DFT results

With HSE06+D3, we obtain for ZnAlON (space group Pmc21) a volume of 11 Å³/atom.
With r2SCAN0, we obtain for Ca16YZr15O48 (space group P-1) a volume of 13 Å³/atom.
Calculations on Sr₃Pd₄In₄ (space group No. 71) with r2SCAN meta-GGA yield a volume of 24 Å³/atom.
With r2SCAN meta-GGA, we obtain for Cu₂HgSiTeS₃ (space group No. 8) a volume of 21 Å³/atom.
Calculations on BaMgCdSe3 (space group Cmcm) with r2SCAN+rVV10 yield a volume of 26 Å³/atom.
With B3LYP, we obtain for Cu₁₆InAl₁₅Se₂₄S₈ (space group No. 1) a volume of 22 Å³/atom.
Calculations on KZn(CO₃)F (space group No. 188) with r2SCAN+rVV10 yield a volume of 13 Å³/atom. As measured, it has a volume of 13.02 Å³/atom (293 K, diffraction).
With r2SCAN meta-GGA, we obtain for TiSi₂ (space group No. 181) (NM calculation) a volume of 14 Å³/atom. As measured, TiSi2 (Fddd) has a volume of 14.14 Å³/atom (diffraction).
With r2SCAN+rVV10, we obtain for LiAuS (space group Fddd) a volume of 19 Å³/atom. As measured, LiAuS (Fddd) has a volume of 18.69 Å³/atom (153 K, diffraction).
Calculations on YFeSi₂ (space group No. 11) with r2SCAN meta-GGA yield a volume of 16 Å³/atom.
With r2SCAN meta-GGA, we obtain for BaLa2Ru (space group Pmmn) a volume of 39 Å³/atom.
With r2SCAN meta-GGA, we obtain for Y₆FeSb₂ (space group No. 189) a volume of 28 Å³/atom. When it is measured, the volume is 26.85 Å³/atom (diffraction).